First-principles data

Ag2Zn3 (space group P-3m1) by PET-MAD-S 1.6 (machine-learned potential) -> lowest zone-center optical phonon frequency (negative if imaginary) 53.22 cm⁻¹
Ba3 O4 Pd1 (space group #139) by GW (G₀W₀@r2SCAN) -> computed E_gap 3.29 eV
PtN2 (space group Pa-3), +2.4% biaxial strain in the (001) plane, other dimensions held by HSE06 -> computed lowest direct band-gap energy E_dir 1.966 eV
Ba2 Rh1 (space group #225) by r2SCAN -> volume 35.2 Å^3/atom
HgSbP (space group Cm) by rVV10 (remark: doubtful: it relaxed to a cell whose proportions differ from the given one's by over 8%) -> bulk modulus B 21 GPa
MgHf2B6 (space group P6/mmm) by HSE06 -> computed E_gap 0.00 eV
Mg3ZnCd (space group Imm2), at 1.5 GPa by PBEsol -> mean density of states in a window of roughly ±0.2 eV centred on E_F 0.299 states/eV per atom
Ge1 Rh2 Si1 Sr2 (space group #99) by OFR2 -> mean density of states in a window of roughly ±0.2 eV centred on E_F 0.525 states/eV per atom
Pb2O3 (space group P21/c), at 16 GPa by r2SCAN -> ε_s 26.8; vs experiment: Pb2O3 (P21/c) at ambient pressure: static permittivity = 15 (powder, 300 K, dielectric measurement)
As4 Zr3 (space group #220) by PET-OMat-S (machine-learned potential) -> bulk modulus B 111 GPa
Cd3 Hg1 Se1 Te5 Zn2 (space group #8) by HSEsol -> computed E_gap 1.21 eV
Mg1 S2 Te1 Zn2 (space group #44) by PBEsol -> transverse acoustic velocity v_T in polycrystalline form 2.308 km/s, Debye temperature derived from elastic moduli 270.6 K
NbO-type tungsten mononitride, under biaxial strain of -2% in the (001) plane by PBEsol -> resistivity ρ at 300 K 14.5 micro-ohm cm
O8 Sc4 Ti1 (space group #12), +1.5% (010) biaxial strain, out-of-plane dimension fixed by PBEsol (remark: without LO-TO splitting) -> highest optical phonon frequency at Γ 685 cm⁻¹
zinc orthostannate (space group #141), under an applied pressure of 9 GPa by rigid-ion Morse (force field) -> volume 9.8 Å^3/atom
Al1 La1 Li2 O4 (space group #121) by r2SCAN (remark: without LO-TO splitting) -> highest optical phonon frequency at Γ 698 cm⁻¹
Ba1 Bi2 O4 (space group #166) by rVV10 -> hole effective mass (harmonic mean over directions) 1.117 m₀, G_VRH 13.13 GPa, isotropic Young's modulus in the Voigt–Reuss–Hill (VRH) scheme 36.81 GPa, elastic stiffness c11 106.5 GPa, elastic stiffness c12 88.40 GPa
ordered Sn0.25Si0.25Ge0.5 (space group #160), under biaxial strain of +1.5% in the (0001) plane by GFN1-xTB (tight binding) -> strain energy per atom 4.075 meV/atom, average in-plane stress (tensile positive) 1.710 GPa
Li2 N2 Sn1 (space group #164) by DD-RSH-CAM -> computed E_gap 3.44 eV
Hf1 Nb1 Si1 (space group #46) by r2SCAN -> mean density of states in a window of roughly ±0.2 eV centred on E_F 0.548 states/eV per atom, free-carrier plasma energy averaged over all directions 3.832 eV, bulk resistivity × MFP, directional mean 14.38 10⁻¹⁶ Ω m²
Ag1 Al2 Cu1 Ni4 (space group #65) by r2SCAN -> mean density of states in a window of roughly ±0.4 eV centred on E_F 0.396 states/eV per atom, maximum zone-centre vibrational frequency of the computational cell 331.5 cm⁻¹, mixing energy relative to Ni2CuAl and Ni2AgAl in the I4/mmm structure 11.10 meV/atom
tin dioxide (space group #154) by PBEsol -> ε_s 8.2; vs experiment: SnO2 (P42/mnm): static permittivity = 12.6
vanadium disilicide (space group #70), under biaxial strain of -0.5% in the (100) plane by HSE06 -> mean density of states in a window of roughly ±0.2 eV centred on E_F 0.259 states/eV per atom, strain energy per atom 0.918 meV/atom, average in-plane stress (tensile positive) -2.362 GPa
Cd2 O6 Sb1 Y1 (space group #146) by DD-r2SCANH -> computed lowest direct band-gap energy E_dir 4.510 eV
ordered Mg0.5Cd0.5Te (space group #115) by r2SCAN -> volume 34.5 Å^3/atom
Cl1 O2 Sb1 Sr1 (space group #63) by r2SCAN -> electron band mass 0.73 m₀
ordered Sn0.5Ge0.25Si0.25 (space group #25) by AM05 -> mean density of states in a window of roughly ±0.2 eV centred on E_F 0.063 states/eV per atom, G_VRH 32.19 GPa, isotropic Young's modulus in the Voigt–Reuss–Hill (VRH) scheme 80.65 GPa, Poisson's ratio (Voigt–Reuss–Hill average) 0.253, empirically estimated Vickers hardness 4.861 GPa, polycrystalline longitudinal elastic wave velocity v_l 4.400 km/s
Ag1 Sc1 Se2 (space group #122), with the lattice vectors of AgInSe2 by r2SCANh -> computed E_gap 2.55 eV
Ge2 Si1 (space group #164), under biaxial strain of -0.75% in the (0001) plane by GFN1-xTB (tight binding) -> strain energy per atom 1.303 meV/atom, average in-plane stress (tensile positive) -1.212 GPa
Sc4GaB3O12 (space group P-1) by r2SCAN -> electron band mass 0.65 m₀
Ge2 Hf1 Si4 Ta2 (space group #21) by r2SCAN+SOC -> mean density of states in a window of roughly ±0.2 eV centred on E_F 0.196 states/eV per atom
As3 Hg1 Mg1 P1 Sn2 (space group #1) by SCAN (remark: doubtful: it includes the strain energy of another functional's geometry) -> mixing energy relative to MgHgSn2As4 and MgHgSn2P4 in the I-4 structure 2.089 meV/atom